DFT results

1. monoclinic InGaBSb3 (Cm, No. 8): DFT (PBE) density 5.638 g/cm³, mean distance to the nearest neighbour 2.519 Å, lattice constant a 22.84 Å, lattice constant b 4.197 Å, lattice constant c 6.890 Å, β of the conventional cell 90.12 °
2. monoclinic ordered Ge0.3Si0.7 (Cm, No. 8), +4.5% shear strain between [001] and [010]: DFT (r2SCAN) energy relative to the unstrained cell 7.825 meV/atom, shear stress 2.670 GPa
3. cubic Rh2P (Fm-3m, No. 225): DFT (PBEsol) density of states within about 0.2 eV of the Fermi level 0.310 states/eV per atom, mean Fermi velocity 8.773 10⁵ m/s, shear modulus (Hill average) 96.30 GPa, Young's modulus (Hill average) 256.6 GPa, elastic constant C11 525.0 GPa, elastic constant C12 120.7 GPa
4. monoclinic SrVN2 (P21/c, No. 14): DFT (r2SCAN) calculated band gap 0.46 eV
5. TaMoSeTe3 (P-3m1): RPBE (remark: doubtful) density of states within about 0.4 eV of the Fermi level 0.445 states/eV per atom
6. SrO (P4/nmm): PBE+D4 formation energy -2.52 eV per atom; vs experimental value: SrO (Fm-3m): formation enthalpy -589.1 kJ/mol (298 K)
7. tetragonal TaNb2Ru3 (P4/mmm, No. 123), -3.6% biaxial strain in the (100) plane, other dimensions held: PW91 density of states within about 0.2 eV of the Fermi level 1.004 states/eV per atom
8. 6H-GeC (P63mc), started as P63mc: PBEsol+D3(BJ) energy relative to the P3m1 structure -0.37 meV/atom
9. cubic ordered In0.75Ga0.25Sb (P-43m, No. 215): DFT (PBE) Vickers hardness (empirical estimate) 3.138 GPa, longitudinal speed of sound in a polycrystal 3.504 km/s, transverse speed of sound in a polycrystal 1.967 km/s, elastic Debye temperature 199.6 K
10. monoclinic Cu2GeSe3 (Cm, No. 8): SevenNet-l3i5 (machine-learned potential) volume 22.4 Å³ per atom; vs experimental value: Cu2GeSe3 (Cc): volume 21.48 Å³/atom (293 K, diffraction)
11. trigonal ordered In0.5Ga0.5Sb (P3m1, No. 156): PET-OMat-S (machine-learned potential) volume 33.4 Å³ per atom
12. rhombohedral Rb2O6IBr (R3m, No. 160), +1.5% biaxial strain in the (10-10) plane, other dimensions held: DFT (PBEsol) energy relative to the unstrained cell 1.176 meV/atom, mean in-plane stress, positive in tension 0.658 GPa
13. tetragonal Nb2Se5 (I4/mmm, No. 139), at 2 GPa: DFT (LDA) calculated band gap 0.00 eV
14. tetragonal HfTaMo2 (P4/mmm, No. 123): revPBE formation energy -0.07 eV per atom
15. hexagonal La2ScAlO6 (P-6m2, No. 187): AM05 electron effective mass 1.02 electron masses
16. wurtzite GaN (P63mc, No. 186), +3% biaxial strain in the (0001) plane: DFT (r2SCAN) calculated band gap 1.91 eV; vs experimental value: unstrained GaN (wurtzite, P63mc): band gap 3.4 eV (optical)
17. monoclinic Ga5InP4As2 (Cm, No. 8): HSE06@PBE calculated smallest direct gap 1.591 eV
18. Sr2TiSnO6 (P4/mmm), +1% uniaxial strain along [100], other dimensions held: DFT (PBEsol) energy relative to the unstrained cell 1.027 meV/atom, uniaxial stress, positive in tension 2.977 GPa
19. cubic Ni2AgSn (Fm-3m, No. 225), +1.6% biaxial strain in the (111) plane: revPBE (remark: doubtful: it includes the strain energy of another functional's geometry) energy relative to the unstrained cell 0.395 meV/atom
20. hexagonal GaAl5N6 (P-6m2, No. 187): DFT (PBEsol) calculated smallest direct gap 2.608 eV
21. orthorhombic AuGa3 (Amm2, No. 38), +4.5% biaxial strain in the (001) plane: DFT (r2SCAN) density of states within about 0.2 eV of the Fermi level 0.353 states/eV per atom
22. trigonal BAs (P3m1, No. 156): rev-vdW-DF2 density 3.889 g/cm³, mean distance to the nearest neighbour 1.956 Å, lattice constant a 3.388 Å, lattice constant c 7.364 Å, mean distance from the As site to its 3 nearest neighbours 1.956 Å; vs experimental value: BAs (F-43m): density 5.22 g/cm³
23. GeSiN2 (P-6m2): rev-vdW-DF2 density of states within about 0.2 eV of the Fermi level 0.467 states/eV per atom, mean Fermi velocity 4.955 10⁵ m/s
24. alpha-MoSi2, +1.6% uniaxial strain along [110]: DFT (PBE) calculated band gap 0.00 eV
25. PtO2, sheet: optB88-vdW electron affinity 5.75 eV
26. orthorhombic VAsCl (Amm2, No. 38), -1.6% uniaxial strain along [001]: PBE+D3(BJ) lattice constant a 13.27 Å, lattice constant b 3.136 Å, lattice constant c 5.066 Å, density 5.083 g/cm³, mean distance to the nearest neighbour 2.468 Å, shortest distance from Cl to its first shell of neighbours 2.365 Å
27. rhombohedral WMoN (R3m, No. 160), on the lattice of TaMoN: DFT (PBE) mean distance to the nearest neighbour 2.194 Å, mean distance from the W site to its 3 nearest neighbours 2.192 Å
28. hexagonal Co2PBr (P-6m2, No. 187), -0.5% biaxial strain in the (0001) plane: DFT (PBE) strain normal to the (0001) plane 0.359 %
29. monoclinic ordered W0.5Mo0.5O3 (P21/m, No. 11), -0.8% uniaxial strain along [010]: rev-vdW-DF2 hole mass (harmonic mean over directions) 1.727 m_e, energy relative to the unstrained cell 0.611 meV/atom, uniaxial stress, positive in tension -1.980 GPa
30. monoclinic Mg3Cu5O8 (Pm, No. 6): MACE-MPA-0 (machine-learned potential) formation energy -1.36 eV per atom
31. rhombohedral ZrTi2Nb2N5 (R3m, No. 160), -1.2% uniaxial strain along [0001]: DFT (PBEsol) volume 10.2 Å³ per atom
32. rhombohedral Sc2InGaO6 (R3, No. 146), -1% uniaxial strain along [0001]: DFT (PBEsol) mean transverse strain 0.259 %